Mn2 Pd1 Pt1 in Pmmm, #47 by PBEsol -> distance from Pt to its farthest first-shell neighbor 2.758 Å
MgCd2SnS4 in P3m1, on the lattice of MgCd2ZnS4 by PBE -> calculated band gap Eg 0.9 eV
Cd2 Hg5 Se7 in R3m, #160 by Stillinger-Weber (force field) -> volume per atom 28 Å³ per atom
Au1 Bi1 Cl1 N1 in R3m, #160 by LDA (remark: doubtful: the gap is so narrow that the bands may be crossed or inverted) -> calculated band gap Eg 0.1 eV
BiScSTe2, sheet, +3% biaxial strain in its plane by PBE -> strain energy Es 11.85 meV/atom, mean in-plane stress (σxx + σyy)/2 (negative in compression) 2.149 N/m
baddeleyite-type hafnium oxide, +1% biaxial strain in the (001) plane by PW91 -> hole effective mass (harmonic mean over directions) 2.268 m_e, strain energy Es 2.977 meV/atom, mean biaxial stress (tension positive) 3.998 GPa
Cd1 Se1 Te1 Zn1 in P3m1, #156, +0.5% biaxial strain in the (0001) plane by PBE (remark: without LO-TO splitting) -> highest Γ-point phonon frequency 192 cm-1
Bi3 La1 O8 in Cm, #8, +1.5% biaxial strain in the (100) plane by PBEsol (remark: doubtful) -> hole effective mass (harmonic mean over directions) 2.587 m_e
Er1 Ni6 Sn6 in P6/mmm, #191 by PBE -> formation energy -0.3 eV atom⁻¹
chalcopyrite zinc silicon arsenide, on the lattice of ZnGeAs2 by PBEsol -> C13 40.29 GPa, C33 99.92 GPa, C44 53.92 GPa, VRH Poisson's ratio 0.215, longitudinal sound velocity vl (polycrystalline) 5.086 km s⁻¹, speed of sound (shear waves, polycrystal) 3.066 km s⁻¹
Co3 Pt2 Re3 in P-6m2, #187 by LDA -> D(E) averaged from about 0.2 eV below to about 0.2 eV above EF 1.041 states/eV per atom, spin polarization near EF -23.51 %, maximum spin magnetic moment on a single atom 0.697 μ_B
Mo1 N2 Ti1 in P3m1, #156 by PET-MAD-S 1.6 (machine-learned potential) -> lowest optical phonon frequency at Γ (imaginary shown as negative) 125.8 cm-1
Al1 B2 N1 P2 in P3m1, #156 by PBE -> D(E) averaged from about 0.2 eV below to about 0.2 eV above EF 0.259 states/eV per atom
NbW2Mo in Cmm2, -2% biaxial strain in the (010) plane by PBEsol -> D(E) averaged from about 0.2 eV below to about 0.2 eV above EF 0.421 states/eV per atom, average Fermi velocity 7.596 10⁵ m/s, strain energy Es 20.23 meV/atom, mean biaxial stress (tension positive) -10.27 GPa
Sr2AlNbO6 in P4/mmm, -2% biaxial strain in the (100) plane by PW91 (remark: doubtful) -> CBM effective mass 0.41 m_e
Y6ScAlN8 in C2/m, -3% uniaxial strain along [001] by PBEsol -> a 21.94 Å, unit-cell parameter b 3.373 Å, lattice parameter c 5.641 Å, calculated density 5.729 g/cm^3, mean NN distance 2.302 Å, shortest bond length from Al to its first coordination sphere 2.184 Å
Co5 Fe4 Pd1 in Cmmm, #65 by EAM (force field) (remark: without LO-TO splitting) -> highest Γ-point phonon frequency 318 cm-1
Al1 Cu2 In1 O4 in P-3m1, #164 by r²SCAN -> formation energy -1.7 eV atom⁻¹
anatase titanium dioxide in I4_1/amd, #141, +4.5% shear strain between [100] and [001] by rigid-ion Morse (force field) (remark: without LO-TO splitting) -> highest Γ-point phonon frequency 781 cm-1; vs experiment: unstrained TiO2 (anatase, I41/amd): highest zone-centre phonon = 639 cm⁻¹ (powder, Raman)
Cu2 Nb1 O8 V3 in R-3m, #166 by r²SCAN -> magnetization M 0.0 μB per atom
Al1 In2 N6 Sc2 Y1 in Cm, #8 by PBE -> CBM effective mass 0.31 m_e
rutile tungsten dioxide in P4_2/mnm, #136 by r²SCAN (remark: doubtful: it includes the strain energy of another functional's geometry) -> relative energy E_rel (reference: P63/mmc structure) 46.48 meV/atom
Al2 As3 Ga2 Sb1 in Fmm2, #42, +1.8% shear strain between [001] and [010] by r²SCAN -> calculated minimum direct band gap 1.085 eV
Cs1 I3 V1 in P6_3/mmc, #194, spins ferromagnetic by PBEsol -> formation energy -1.1 eV atom⁻¹
Co3 Ni3 Ru2 in P-4m2, #115 by PBE (remark: doubtful: it includes the strain energy of another functional's geometry) -> formation energy 0.2 eV atom⁻¹
Au1 Sb1 Te2 in R3m, #160 by PBE+D3 -> D(E) averaged from about 0.2 eV below to about 0.2 eV above EF 0.602 states/eV per atom
Pt1 S2 Se2 Zr1, sheet, +3.2% biaxial strain in its plane by PBE -> mean NN distance 2.490 Å, thickness between the outermost atoms 3.108 Å, shortest bond length from Zr to its first coordination sphere 2.477 Å, distance from Zr to its farthest first-shell neighbor 2.891 Å
CsLiO in P63/mmc by LDA -> CBM effective mass 0.46 m_e
stannite-type CZTSe by HSE06 -> calculated minimum direct band gap 0.605 eV; vs experiment: Cu2ZnSnSe4 (tetragonal, I-4): band gap = 1.0 eV
B3 In1 N2 P2 in Pmm2, #25 by PBE+D3(BJ) -> volume per atom 14 Å³ per atom
NbV in Cmmm by PBE -> calculated density 7.514 g/cm^3, mean NN distance 2.671 Å, a 3.210 Å, unit-cell parameter b 4.639 Å, lattice parameter c 4.270 Å, average of the 8 shortest interatomic distances from the Nb site 2.746 Å
ZrNi in P4/mmm, at 7.5 GPa by EAM (force field) -> volume per atom 15 Å³ per atom; vs experiment: ZrNi (Cmcm) at ambient pressure: volume = 16.65 Å³/atom (diffraction)